Simulation summary

r²SCANh gives a Co-on-Ni substitution (Co$_\text{Ni}$) in tetragonal K$_3$NiO$_2$ (P4$_1$2$_1$2) (1 out of 4) a calculated maximum bandgap in the neighbourhood of the Fermi energy of 2.238 eV, a calculated highest occupied to lowest unoccupied eigenvalue gap of 2.238 eV, a total magnetization of the cell of 5 Bohr magnetons and a maximum spin magnetic moment on a single atom of 1.904 Bohr magnetons.
GW (G0W0@r²SCAN) predicts that an I-on-Cl substitution (I$_\text{Cl}$) in monoclinic CaYO$_2$Cl (C2/m) (1 out of 6) has a calculated maximum bandgap in the neighbourhood of the Fermi energy of 5.752 eV and a calculated highest occupied to lowest unoccupied eigenvalue gap of 5.752 eV.
HSE06 predicts that an In-on-Sn substitution (In$_\text{Sn}$) (next to 2 Si and 2 Sn) in monoclinic ordered Sn$_{0.25}$Ge$_{0.1875}$Si$_{0.5625}$ (Pm) (1 out of 8) has a calculated maximum bandgap in the neighbourhood of the Fermi energy of 0.219 eV and a calculated highest occupied to lowest unoccupied eigenvalue gap of 0.000 eV.
PBEsol predicts that a neutral B vacancy in KB2TaO6 (Pmn21) (40-atom cell) has a calculated maximum bandgap in the neighbourhood of the Fermi energy of 2.846 eV and a calculated highest occupied to lowest unoccupied eigenvalue gap of 0.249 eV.
HISS predicts that tetragonal Ba$_3$InSe$_4$Cl (I4/mcm) has a calculated maximum bandgap in the neighbourhood of the Fermi energy of 3.668 eV and a calculated highest occupied to lowest unoccupied eigenvalue gap of 3.668 eV.
In the lab, SrY2O4 (Pnma) shows a band gap of 6.1 eV (vacuum-ultraviolet reflectance). HSE06 predicts that cubic strontium yttrium oxide (Fd$\bar{3}$m) has a calculated maximum bandgap in the neighbourhood of the Fermi energy of 5.303 eV and a calculated highest occupied to lowest unoccupied eigenvalue gap of 5.303 eV.
r2SCAN predicts that rhombohedral Ba$_4$N$_2$HBr (R$\bar{3}$m) has a calculated maximum bandgap in the neighbourhood of the Fermi energy of 1.347 eV and a calculated highest occupied to lowest unoccupied eigenvalue gap of 1.347 eV.
DD-PBE0 gives Ge substituting for In in Rb2KInF6 (I4/m) (1 in 4) a calculated maximum bandgap in the neighbourhood of the Fermi energy of 6.108 eV, a calculated highest occupied to lowest unoccupied eigenvalue gap of 4.400 eV, a total magnetization of the cell of 1 Bohr magnetons and a maximum spin magnetic moment on a single atom of 0.331 Bohr magnetons.
HSE06 predicts that an Al-on-Se substitution (Al$_\text{Se}$) (3-fold site) in monoclinic Bi$_2$Se$_3$O$_{10}$ (C2/c) (1 out of 6) has a calculated maximum bandgap in the neighbourhood of the Fermi energy of 3.553 eV, a calculated highest occupied to lowest unoccupied eigenvalue gap of 1.352 eV, a total magnetization of the cell of 1 Bohr magnetons and a maximum spin magnetic moment on a single atom of 0.288 Bohr magnetons.
As measured, undoped LiO (P63/mmc) has an optical gap of 3.0 eV (powder, 295 K, UV/Vis diffuse reflectance). PBEsol gives Cu substituting for Li (site 2 of 2) in hexagonal LiO (P63/mmc) (25% Cu) a calculated maximum bandgap in the neighbourhood of the Fermi energy of 2.092 eV and a calculated highest occupied to lowest unoccupied eigenvalue gap of 0.000 eV.
DD-RSH-CAM gives a neutral P vacancy (V$_\text{P}$) (site 1 of 2) in monoclinic ordered Sr$_2$PCl$_{0.5}$Br$_{0.5}$ (P2/m) (cell size N$_{atoms}$ = 32) a calculated maximum bandgap in the neighbourhood of the Fermi energy of 1.089 eV and a calculated highest occupied to lowest unoccupied eigenvalue gap of 0.000 eV.
In the lab, GaAs0.75Sb0.25 (alloy, F-43m) shows a band gap of 1.08 eV (film, 300 K, photoemission). HISS predicts that a neutral Sb vacancy (V$_\text{Sb}$) in tetragonal ordered GaAs$_{0.75}$Sb$_{0.25}$ (I$\bar{4}$2m) (cell size N$_{atoms}$ = 40) has a calculated maximum bandgap in the neighbourhood of the Fermi energy of 1.012 eV, a calculated highest occupied to lowest unoccupied eigenvalue gap of 0.000 eV, a total magnetization of the cell of 1 Bohr magnetons and a maximum spin magnetic moment on a single atom of 0.070 Bohr magnetons.
HSE06 gives beta-CaB$_2$H$_8$ (P4$_2$/m) a calculated maximum bandgap in the neighbourhood of the Fermi energy of 6.543 eV and a calculated highest occupied to lowest unoccupied eigenvalue gap of 6.543 eV.
As measured, CdZn3Se4 (alloy, F-43m) has a band gap of 2.46 eV (film, 15 K, photoluminescence). PBEsol predicts that B substituting for Zn (site 1 of 3) in CdZn3Se4 (Cm) (1 in 12) has a calculated maximum bandgap in the neighbourhood of the Fermi energy of 0.838 eV and a calculated highest occupied to lowest unoccupied eigenvalue gap of 0.000 eV.
r2SCAN predicts that C substituting for B in CsB3H3 (Fm-3m) (1 in 24) has a calculated maximum bandgap in the neighbourhood of the Fermi energy of 4.339 eV and a calculated highest occupied to lowest unoccupied eigenvalue gap of 0.000 eV.
HSE06 predicts that a Sb-on-P substitution (Sb$_\text{P}$) in trigonal ordered Cs$_{0.5}$Rb$_{0.5}$CdP (P$\bar{3}$m1) (1 out of 8) has a calculated maximum bandgap in the neighbourhood of the Fermi energy of 0.740 eV and a calculated highest occupied to lowest unoccupied eigenvalue gap of 0.740 eV.
MS2 gives a Hg-on-Ga substitution (Hg$_\text{Ga}$) (site 1 of 6) in trigonal Ga$_6$TeSe$_5$ (P3m1) (1 out of 18) a calculated maximum bandgap in the neighbourhood of the Fermi energy of 0.778 eV and a calculated highest occupied to lowest unoccupied eigenvalue gap of 0.000 eV.
PBEsol gives an Ir-on-Ta substitution (Ir$_\text{Ta}$) in M-type gadolinium tantalate (1 out of 4) a calculated maximum bandgap in the neighbourhood of the Fermi energy of 1.225 eV and a calculated highest occupied to lowest unoccupied eigenvalue gap of 0.000 eV.
HSE06 gives a neutral F vacancy (V$_\text{F}$) in trigonal RbFeGaF$_6$ (P312) (cell size N$_{atoms}$ = 27) a calculated maximum bandgap in the neighbourhood of the Fermi energy of 2.122 eV, a calculated highest occupied to lowest unoccupied eigenvalue gap of 0.266 eV, a total magnetization of the cell of 13 Bohr magnetons and a maximum spin magnetic moment on a single atom of 3.749 Bohr magnetons.
HSE06 predicts that a neutral Sn-on-Ge antisite (site 5 of 9) in Sn3Ge9Si2 (P1) (28-atom cell) has a calculated maximum bandgap in the neighbourhood of the Fermi energy of 0.569 eV and a calculated highest occupied to lowest unoccupied eigenvalue gap of 0.569 eV.
LDA predicts that a Se-on-S substitution (Se$_\text{S}$) in triclinic RhSnS (P$\bar{1}$) (1 out of 12) has a calculated maximum bandgap in the neighbourhood of the Fermi energy of 0.204 eV and a calculated highest occupied to lowest unoccupied eigenvalue gap of 0.204 eV.
DD-RSH-CAM predicts that a neutral S-on-Te antisite in Cd4S3Te (Pm) (32-atom cell) has a calculated maximum bandgap in the neighbourhood of the Fermi energy of 1.825 eV and a calculated highest occupied to lowest unoccupied eigenvalue gap of 1.825 eV.
GW (G0W0@r²SCAN) gives monoclinic Mg$_4$CdZnO$_6$ (C2/m) a calculated maximum bandgap in the neighbourhood of the Fermi energy of 4.646 eV and a calculated highest occupied to lowest unoccupied eigenvalue gap of 4.646 eV.
r2SCAN predicts that Fe substituting for Al in ZnAl2O4 spinel (Fd-3m) (1 in 16) has a calculated maximum bandgap in the neighbourhood of the Fermi energy of 1.878 eV and a calculated highest occupied to lowest unoccupied eigenvalue gap of 1.878 eV.